Compound  Symmetry  Case  Method  Result  experiment
Li2Al2VO5  P-1  -  r2SCAN+U  net magnetic moment μ 0.00 μB/atom  -
MgTa$_{2}$O$_{6}$  P321  compare: structure  PBEsol against the same structure relaxed again  ΔE (PBEsol) with respect to the trial's reported lower-lying structure 29 meV atom⁻¹  -
ZnTe$_{2}$O$_{6}$  Pbcn  -  HSE06 hybrid DFT  calculated direct band gap 4.18 eV; calculated band-gap energy (incl. SOC) 4.04 eV; crystallographic density D$_{x}$ 5.50 g/cc; energy relative to the most stable decomposition products 23 meV atom⁻¹  -
AlBO3  C2/c  -  r2SCAN+rVV10  bulk modulus 270 GPa  AlBO3 (R-3c): bulk modulus = 207.2 GPa (synchrotron powder XRD in a diamond anvil cell at room temperature)
Ti$_{2}$InBi  P4/nmm  no spin  r2SCAN meta-GGA  volume 23.9 Å3/atom  -
Hg$_{2}$CdZnS$_{4}$  P2  (010) surface plane  r2SCAN meta-GGA  E$_{surf}$ 0.20 J/m2  -
Fe$_{5}$Zn  P4/mmm  -  r2SCAN meta-GGA  bulk modulus 158 GPa  -
Fe6Co3Sn7Ge2  P6/mmm  -  GGA-PBEsol  G-modulus 73 GPa; Young modulus 185 GPa  -
KNbO2  R3m  -  HSE06 hybrid DFT  calculated direct band gap 2.37 eV  -
Ti$_{31}$S$_{32}$  Cm  -  r2SCAN meta-GGA  formation energy per atom -1.64 eV atom⁻¹  -
NdFe4B  P6/mmm  -  r2SCAN meta-GGA  G-modulus 77 GPa; Young modulus 193 GPa  -
Ag8CuMg15Ga7SnS32  P1  (110) surface  r2SCAN meta-GGA  E$_{surf}$ 0.59 J/m2  -
CsBaCaH3S  P4/nmm  -  r2SCAN meta-GGA  G-modulus 10 GPa; Young modulus 24 GPa  -
Ca4Sn3Te7  R-3m  -  HSE06 with spin-orbit coupling  HSE06 direct–fundamental gap difference including SOC 0.00 eV; E$_{g}$(HSE06) − E$_{g}$(HSE06+SOC) 0.20 eV  -
LuHgHf2N2  P63/mmc  (0001) surface  r2SCAN meta-GGA  E$_{surf}$ 1.89 J/m2  -
Ba$_{2}$ZrTiS$_{6}$  P2$_{1}$/c  -  DD-r2SCANH with spin-orbit coupling  E$_{g}$^dir − E$_{g}$ (DD-r2SCANH) 0.00 eV  -
fluorite-type PbO$_{2}$  -  -  r2SCAN meta-GGA  G-modulus 32 GPa; Young modulus 89 GPa  -
Li$_{18}$Cd$_{11}$Sn$_{9}$SbHS$_{39}$  P1  -  r2SCAN meta-GGA  G-modulus 15 GPa; Young modulus 40 GPa  -
Th$_{2}$Ni$_{11}$Zn$_{6}$  R-3m  -  r2SCAN meta-GGA  formation energy per atom -0.27 eV atom⁻¹  -
CuHf₂B₃  P3̄m1, No. 164  -  r2SCAN meta-GGA  formation energy per atom -0.75 eV atom⁻¹  -
Mn$_{3}$FeAl$_{4}$  P4/mmm  -  r2SCAN meta-GGA  largest atomic magnetic moment 3.15 μ_B; volume magnetization μ$_{0M}$ 0.06 T; magnitude of the spin polarization at the Fermi level 18 %; ferromagnetic stabilization energy relative to the lowest competing magnetic order -40 meV per magnetic atom  -
Ti$_{12}$In$_{5}$C$_{8}$  P-6m2  -  r2SCAN meta-GGA  bulk modulus 153 GPa  -
GaAsO4  P21/c  -  G0W0 with spin-orbit coupling  calculated band-gap energy 5.64 eV  -
Na$_{3}$LaMo$_{4}$O$_{12}$  Im-3  -  r2SCAN meta-GGA  crystallographic density D$_{x}$ 5.56 g/cc; energy relative to the most stable decomposition products 20 meV atom⁻¹; E$_{coh}$ per atom 5.55 eV atom⁻¹; D(E$_{F}$) 0.12 per eV per atom  -
Ba$_{2}$Sc$_{4}$Os$_{2}$SnGe  P4/nmm  -  r2SCAN meta-GGA  net magnetic moment μ 0.00 μB/atom  -
Ti$_{6}$Ru$_{2}$C$_{5}$  R-3m  -  r2SCAN meta-GGA  bulk modulus 243 GPa  -
Ho$_{2}$ScRu$_{2}$Si$_{3}$  Cmcm  -  GGA-PBEsol  formation energy per atom -0.91 eV atom⁻¹  -
LiBiO$_{2}$(OH)$_{2}$  C2/c  -  r2SCAN+rVV10  bulk modulus 52 GPa  -
Ga$_{2}$Al$_{5}$IrO$_{12}$  P-1  (100) surface plane  the study of adsorption in HSE06+D4 (starting from r2SCAN's structures)  energy change on hydrogen adsorption using the HSE06 hybrid functional with Grimme's D4 dispersion 1.96 eV  -
La$_{3}$SnC  Pm-3m  -  r2SCAN+rVV10  net magnetic moment μ 0.00 μB/atom  -
CaCu$_{2}$Si$_{2}$  I4/mmm  (102) surface plane  r2SCAN meta-GGA  work function Φ 3.54 eV  -
Mg$_{6}$ScZr$_{5}$N$_{12}$  P2/c  -  r2SCAN meta-GGA  G-modulus 129 GPa; Young modulus 316 GPa  -